Calculated properties

Crystal & Space group & Case & Method & Remark & Result & lab value \\
\hline
tetragonal Pb$_2$HfTiO$_6$ & P4mm & - & DFT-PBE & - & volume 13.8 Å³/atom & - \\
tetragonal ZrGeO$_4$ & I$\bar{4}$m2 & under 6 GPa pressure & AM05 & - & volume 12.2 Å³/atom & ZrGeO4 (I41/a) at ambient pressure: volume = 10.41 Å³/atom (diffraction) \\
stishovite (SiO$_2$) & - & - & r²SCAN0 & - & theoretical smallest direct gap 8.886 eV & optical gap = 8.75 eV (single crystal, 290 K, optical absorption threshold) \\
rock-salt ZnO & Fm-3m & - & PBE+D3(BJ) & - & volume 10.0 Å³/atom & ZnO (P63mc): volume = 11.90 Å³/atom (293 K, diffraction) \\
trigonal Ba$_3$O$_2$Se & P$\bar{3}$m1 & - & SevenNet-0 (machine-learned potential) & without LO-TO splitting & highest zone-center phonon 308 cm-1 & - \\
monoclinic AgCrO$_2$ & C2/m & fixed NaCrO$_2$ cell & PBEsol+U & doubtful & hole mass (harmonic mean over directions) 1.979 m_e & - \\
erniggliite (Tl$_2$As$_2$SnS$_6$) & - & under uniaxial strain of +1% in the [0001] direction & HSE06@PBE & - & theoretical smallest direct gap 1.791 eV & unstrained Tl2As2SnS6 (P-3): band gap = 1.68 eV (powder, diffuse reflectance) \\
tetragonal LiAgGa$_2$S$_4$ & I$\bar{4}$2m & (001)-plane biaxial strain: +1.2% & PBEsol+D3 & - & theoretical band gap 1.49 eV & - \\